* intermetallic AgCu4CoSn2 in R3m: PET-OMat-S (machine-learned potential) mean atomic volume 15.0 Å3/atom
* Ge1 Si1 in P6_3/mmc, at 4.5 GPa: LDA mean atomic volume 16.5 Å3/atom
* indium gallium telluride (InGaTe3) in P6_3/mmc: PET-MAD-S 1.6 (machine-learned potential) mean atomic volume 32.4 Å3/atom
* titanium iron tin carbide (Ti2Fe4SnC) in P4/mmm, at 8 GPa: PET-OMat-S (machine-learned potential) mean atomic volume 11.5 Å3/atom
* magnesium zinc oxide (MgZnO2) in C2/c: rigid-ion Morse (force field) mean atomic volume 9.3 Å3/atom
* intermetallic CdCu2 in I4/mmm: PBE mean atomic volume 14.8 Å3/atom
* Sn2SiGeO8 in Immm, -0.75% biaxial strain in the (001) plane: rigid-ion Morse (force field) mean atomic volume 10.2 Å3/atom
* Ag in C2/m, +1.2% biaxial strain in the (001) plane: EAM (force field) mean atomic volume 17.2 Å3/atom; vs measured: unstrained Ag (Fm-3m): volume 16.87 Å³/atom (diffraction)
* Mg2HgZnTe4 in Cm: PET-OMat-S (machine-learned potential) mean atomic volume 33.8 Å3/atom
* CaSnO2 in P4mm: LDA mean atomic volume 16.5 Å3/atom
* La-438 (La4Ni3O8) in I4/mmm, +2% biaxial strain in the (100) plane: MACE-MPA-0 (machine-learned potential) mean atomic volume 14.8 Å3/atom; vs measured: unstrained La4Ni3O8 (I4/mmm): volume 13.72 Å³/atom (diffraction)
* cesium cobalt aluminum fluoride (CsCoAlF6) in Imma: PBE+U mean atomic volume 15.2 Å3/atom
* S1 Sb2 Se1 Th2 in P2_1/m, at 3 GPa: PET-OMat-S (machine-learned potential) mean atomic volume 25.1 Å3/atom
* Sr2RuNbO6 in P4/mmm, -1% uniaxial strain along [001]: PBEsol mean atomic volume 12.4 Å3/atom
* half-Heusler TiCoSb in F-43m: PET-OMAD-S (machine-learned potential) mean atomic volume 16.4 Å3/atom
* CsCl-type MgAu: LDA mean atomic volume 16.6 Å3/atom; vs measured: volume 17.48 Å³/atom (diffraction)
* dimagnesium silicate (Mg2SiO4) in Fd-3m: PBE mean atomic volume 9.7 Å3/atom; vs measured: volume 9.36 Å³/atom (diffraction)
* galena (lead monosulfide): r2SCAN mean atomic volume 26.4 Å3/atom; vs measured: volume 25.91 Å³/atom (150 K, diffraction)
* SrTiO3 in P4mm, +1.6% biaxial strain in the (001) plane: r2SCAN mean atomic volume 12.2 Å3/atom; vs measured: unstrained SrTiO3 (Pm-3m): volume 11.85 Å³/atom (diffraction)
* C4 Ge2 Pb3 Sn3 in P3m1, at 4.5 GPa: rev-vdW-DF2 mean atomic volume 20.5 Å3/atom
* thorium dodecaboride (ThB12) in Fm-3m: r2SCAN mean atomic volume 8.4 Å3/atom
* Ge1 Hf1 N8 Si4 in Pm, +1.5% uniaxial strain along [010]: MACE-MPA-0 (machine-learned potential) mean atomic volume 12.0 Å3/atom
* hafnium titanium nitride (Hf4Ti3N7) in C2/m, -2% uniaxial strain along [010]: r2SCAN mean atomic volume 10.7 Å3/atom
* Ta2Si in I4/mcm: SevenNet-0 (machine-learned potential) mean atomic volume 16.3 Å3/atom